First-principles data

We ran PBEsol on Co3PdGeSi3 [Pm] and found that its ΔEf is -0.54 eV atom⁻¹.
When LaCoO3 (Pm-3m) is measured, the volume is 11.15 Å³/atom (diffraction). We ran PBE on lanthanum cobaltite (LaCoO3) [Imma] and found that its V/N is 11.5 A^3/atom.